Simulation summary

Task: estimate the optB88-vdW result for TiPd (P4/nmm).
Answer: mean carrier speed at the Fermi energy 2.605 10⁵ m/s

Task: estimate the MS1 result for rhombohedral SrCu (#166) (remark: doubtful).
Answer: mean carrier speed at the Fermi energy 4.690 10⁵ m/s

Q: What does DFT-PBEsol give for RuRh3 (Pmmm) (remark: doubtful)?
A: The mean carrier speed at the Fermi energy is 4.485 10⁵ m/s.

Task: estimate the hybrid DFT (HSE06) result for hcp Al (P63/mmc) (-1.6% uniaxial strain along [0001]).
Answer: mean carrier speed at the Fermi energy 16.59 10⁵ m/s and stress along the uniaxial loading direction (positive for tension) -1.156 GPa

Task: estimate the DFT (LDA) result for tetragonal LiGa2Ge (#123) (remark: doubtful).
Answer: mean carrier speed at the Fermi energy 12.61 10⁵ m/s

Q: What does optB88-vdW give for trigonal SrSbAs (#156) (remark: doubtful)?
A: The mean carrier speed at the Fermi energy is 6.248 10⁵ m/s.

Task: estimate the revTPSS result for orthorhombic W2RuNi (#25).
Answer: mean carrier speed at the Fermi energy 3.517 10⁵ m/s

Q: What does SCAN+rVV10 give for tetragonal MgTiPt2 (#123) (remark: doubtful)?
A: The mean carrier speed at the Fermi energy is 6.009 10⁵ m/s.

Task: estimate the DFT (LDA) result for hcp Rh (at 8 GPa) (remark: doubtful).
Answer: mean carrier speed at the Fermi energy 4.181 10⁵ m/s

Task: estimate the r2SCAN+D3(BJ)-ATM result for tetragonal Pd2AgZn (#123) (remark: doubtful).
Answer: mean carrier speed at the Fermi energy 10.28 10⁵ m/s

Q: What does DFT-PBEsol give for B2 PdCu (#221)?
A: The mean carrier speed at the Fermi energy is 2.927 10⁵ m/s, the Hill shear modulus is 53.14 GPa, the modulus of elasticity (Hill average) is 145.6 GPa, the C11 is 210.3 GPa, the C12 is 174.8 GPa and the C44 is 106.3 GPa.

Task: estimate the DFT (LDA) result for body-centered cubic V (+1.5% uniaxial deformation along [111]).
Answer: mean carrier speed at the Fermi energy 3.928 10⁵ m/s, direction-averaged ωp 8.271 eV, basal-plane Drude plasma energy ħω_p 8.242 eV, Drude plasma energy ħω_p along the c axis 8.330 eV, product of resistivity and electron mean free path, averaged over directions 3.398 10⁻¹⁶ Ω m² and ρλ figure of merit for basal-plane transport 3.444 10⁻¹⁶ Ω m²
In experiments on unstrained V (Im-3m), the plasma energy is 5.29 eV (from infrared Drude fit, optical), the plasma energy is 4.9 eV (295 K, Drude fit) and the plasma energy is 5.2 eV.

Task: estimate the DFT (r2SCAN) result for rhombohedral RuCuAl2 (#160) (using the AgCuAl2 cell parameters) (remark: doubtful).
Answer: mean carrier speed at the Fermi energy 4.971 10⁵ m/s

Q: What does DFT (LDA) give for Y2TeSe (R3m) (-0.75% uniaxial strain along [11-20]) (remark: doubtful)?
A: The mean carrier speed at the Fermi energy is 2.902 10⁵ m/s.

Q: What does hybrid DFT (HSE06) give for cubic Ca3Cd (#221) (remark: doubtful)?
A: The mean carrier speed at the Fermi energy is 4.537 10⁵ m/s.

Task: estimate the DFT (r2SCAN) result for Ba2GaAl (R3m) (+3% biaxial strain in the (0001) plane) (remark: doubtful).
Answer: mean carrier speed at the Fermi energy 2.522 10⁵ m/s

Q: What does DFT (LDA) give for beta-ZrSi (#63) (remark: doubtful)?
A: The mean carrier speed at the Fermi energy is 4.716 10⁵ m/s.

Task: estimate the DFT-PBEsol result for orthorhombic LuCoC2 (#38) (+0.75% shear deformation between [001] and [010]) (remark: doubtful).
Answer: mean carrier speed at the Fermi energy 2.511 10⁵ m/s

Task: estimate the DFT (r2SCAN) result for cubic V2MoFe (#225) (remark: doubtful).
Answer: mean carrier speed at the Fermi energy 2.712 10⁵ m/s

Task: estimate the hybrid DFT (HSE06) result for RuAl3 (P-3m1) (remark: doubtful).
Answer: mean carrier speed at the Fermi energy 7.322 10⁵ m/s

Task: estimate the DFT (r2SCAN) result for tetragonal Sc2RuNi (#123) (at 10 GPa) (remark: doubtful).
Answer: mean carrier speed at the Fermi energy 4.247 10⁵ m/s

Q: What does DFT (r2SCAN) give for hexagonal HgCu (#187) (remark: doubtful)?
A: The mean carrier speed at the Fermi energy is 12.37 10⁵ m/s.

Task: estimate the LDA (VWN) result for Cu2NiPt (P4/mmm).
Answer: mean carrier speed at the Fermi energy 2.373 10⁵ m/s

Q: What does LDA (VWN) give for tetragonal RuIrGa2 (#123) (remark: doubtful)?
A: The mean carrier speed at the Fermi energy is 5.157 10⁵ m/s.